Formula  Space group  Case  Method  Volume per atom [Å³/atom]  lab value
Au2InSn3  P-4m2  -  r2SCAN  24.8  -
MnIr2Ga  P4/mmm  -  PBEsol  13.6  -
AuInI4  I-4  -  PBEsol  39.2  -
Ti3Sn  Pm-3m  -0.8% equibiaxial strain in (001)  BEEF-vdW  18.0  -
Mo4SeTe7  Cm  -  rVV10  26.0  -
CoSi  Pnma  -  LDA  11.1  -
PdAg5  Cmmm  +0.8% equibiaxial strain in (100)  HSE06  17.3  -
Cd2ZnSeTe2  Cm  -  Stillinger-Weber (force field)  29.9  -
BiInO3  Pnma  -  HSE12  13.6  volume 13.99 Å³/atom (diffraction)
Rb4Li2BiSb  Amm2  under uniaxial strain of -3% in the [001] direction  HSE12  40.0  -
TiRh2Li  P4/mmm  -  LDA  12.8  -
GeO  Imm2  at 2 GPa  LDA  16.4  -